Simulation summary

CsBa2AsCl2 [P-6m2, No. 187]; MACE-MPA-0 (machine-learned potential); atomic volume: 39 A^3/atom
HfO2 [Pca21], +2% biaxial strain in the (001) plane; SCAN; atomic volume: 11 A^3/atom [observed: unstrained HfO2 (P21/c): volume 11.53 Å³/atom (diffraction)]
ordered MoS1.5Se0.5 [P-3m1, No. 164], (0001)-plane biaxial strain: +1%; MACE-MPA-0+D3(BJ) (machine-learned potential); atomic volume: 19 A^3/atom
RuGa [Pnma, No. 62]; DFT (PBEsol); atomic volume: 14 A^3/atom [observed: RuGa (Pm-3m): volume 13.64 Å³/atom (diffraction)]
Zn2SeO [P3m1]; DFT (PBE); atomic volume: 18 A^3/atom
ordered In0.4Ga0.2Al0.4As [R3m, No. 160], (11-20)-plane biaxial strain: -3%; DFT (PBEsol); atomic volume: 24 A^3/atom
SbBa3 [Fm-3m, No. 225]; r2SCAN meta-GGA (remark: doubtful); atomic volume: 41 A^3/atom
ordered Zr0.25Ti0.75N [R-3m, No. 166], (0001)-plane biaxial strain: +3%; DFT (PBE); atomic volume: 11 A^3/atom
NiAs-type CoSb [P63/mmc]; r2SCAN meta-GGA; atomic volume: 16 A^3/atom [observed: volume 16.79 Å³/atom (diffraction)]
AlIn2GaN4 [Cm]; GFN1-xTB (tight binding); atomic volume: 15 A^3/atom
ordered SnS0.5Se1.5 [P3m1, No. 156]; DFT-LDA; atomic volume: 23 A^3/atom
CuPt-ordered GaAs0.5Sb0.5 [R3m, No. 160], -1.5% uniaxial deformation along [0001]; r2SCAN meta-GGA; atomic volume: 26 A^3/atom
zinc-blende GaP [F-43m, No. 216]; revPBE; atomic volume: 22 A^3/atom [observed: volume 20.24 Å³/atom (diffraction)]
ordered Mg0.5Zn0.5S0.5Se0.5 [P3m1, No. 156], external pressure of 1.5 GPa; DFT (PBEsol); atomic volume: 22 A^3/atom
Co3NiSi8 [Cmmm]; DFT (PBE); atomic volume: 13 A^3/atom
D022 VNi3 [I4/mmm], at 1.5 GPa; MEAM (force field); atomic volume: 12 A^3/atom [observed: VNi3 (I4/mmm) at ambient pressure: volume 11.31 Å³/atom (diffraction)]
ordered Sc0.5In0.5N [R-3m, No. 166], (0001)-plane biaxial strain: +1%; PET-OMAD-S+D3(BJ) (machine-learned potential); atomic volume: 12 A^3/atom
LuI2 [Fm-3m]; DFT (PBE); atomic volume: 35 A^3/atom
CdSn4SSe4 [Imm2]; DFT (PBE); atomic volume: 28 A^3/atom
ordered W0.5Mo0.5N [Pmm2, No. 25], (010)-plane biaxial strain: +1%; PET-OMAD-S (machine-learned potential); atomic volume: 10 A^3/atom
B2 AlNi [Pm-3m]; DFT (PBE); atomic volume: 12 A^3/atom [observed: volume 11.96 Å³/atom (diffraction)]
Mg3As2 [Pn-3m], +1.6% biaxial strain in the (001) plane; DFT (PBEsol); atomic volume: 24 A^3/atom [observed: unstrained Mg3As2 (Pn-3m): volume 22.70 Å³/atom (diffraction)]
PbAl2SiO6 [P-3m1, No. 164]; PBE+D3(BJ); atomic volume: 12 A^3/atom
CsGaOSe [Pmm2], at 2 GPa; SevenNet-l3i5 (machine-learned potential); atomic volume: 25 A^3/atom
Mn [Fmmm], at 15 GPa; MEAM (force field); atomic volume: 11 A^3/atom [observed: Mn (I-43m) at ambient pressure: volume 12.20 Å³/atom (diffraction)]
ordered Ga0.5Al0.5As0.25Sb0.75 [P-4m2, No. 115]; MACE-MPA-0 (machine-learned potential); atomic volume: 28 A^3/atom
ZrSi3C4 [P3m1, No. 156]; MACE-MPA-0 (machine-learned potential); atomic volume: 12 A^3/atom
Ga2PCl [Pmn21, No. 31]; DFT (PBE); atomic volume: 21 A^3/atom
NbW3O8 [Cmmm]; DFT (PBEsol); atomic volume: 11 A^3/atom
ilmenite NaSbO3; DFT (PBEsol); atomic volume: 13 A^3/atom [observed: volume 12.92 Å³/atom (diffraction)]
K2HgO2 [I4/mmm]; CHGNet 0.3.0 (machine-learned potential); atomic volume: 23 A^3/atom [observed: volume 21.47 Å³/atom (diffraction)]
ordered In0.5Ga0.5Sb [P3m1, No. 156], (10-10)-plane biaxial strain: -1.2%; DFT (PBEsol); atomic volume: 31 A^3/atom